First-principles data

PET-MAD-S 1.6 (machine-learned potential) run on rubidium copper hafnium sulfide (Rb2Cu2HfS4) [C222, #21], +1.5% [001] uniaxial strain (remark: without LO-TO splitting) finished: ω_max(Γ) = 387 1/cm
PBEsol run on Nb2MoAu intermetallic [Fm-3m, #225] finished: lowest zone-center optical phonon frequency (negative if imaginary) = 121.3 1/cm
PBEsol run on YIn2Al intermetallic [P4/mmm, #123] (remark: doubtful) finished: near-Fermi-level density of states (DOS, window half-width ≈ 0.2 eV) = 0.456 states/eV per atom, avg. Fermi velocity vF = 6.250 10⁵ m/s
r²SCAN run on magnesium lutetium tin oxide (MgLu2SnO6) [R-3, #148] finished: theoretical density = 7.874 g/cm³, average nearest-neighbour interatomic distance = 2.086 angstrom, lattice constant a = 5.503 angstrom, cell length c = 14.21 angstrom, Lu-site bond length averaged over the 3 nearest neighbours = 2.156 angstrom
PBEsol run on TiSi4C5 [R3m] finished: formation enthalpy = -0.19 eV/atom
PBEsol run on Be5Sc intermetallic [P6/mmm, #191] finished: K0 = 111 GPa
r²SCAN+D3(BJ) run on 2H-TaSe2, +1.6% [1-100] uniaxial strain finished: mean atomic volume = 22.5 Å3/atom [experiment: unstrained TaSe2 (P63/mmc): volume = 21.58 Å³/atom (diffraction)]
PBEsol run on rubidium palladium fluoride (Rb2PdF5) [P4/mmm, #123], at a pressure of 7.5 GPa (remark: without LO-TO splitting) finished: ω_max(Γ) = 585 1/cm
SevenNet-0 (machine-learned potential) run on ordered CaS0.5Se0.5 [P-4m2, #115] finished: mean atomic volume = 34.2 Å3/atom
PBEsol run on V4Au intermetallic [I4/m, #87] (remark: without LO-TO splitting) finished: ω_max(Γ) = 276 1/cm
PBEsol run on ordered MgInI0.5Br1.5Cl [Fmmm, #69] finished: CBM effective mass = 0.29 m0
PBE0 run on Al2B6N5P3 [P3m1, #156], (0001) biaxial strain, ε = -1.5% finished: calculated direct band gap = 2.595 eV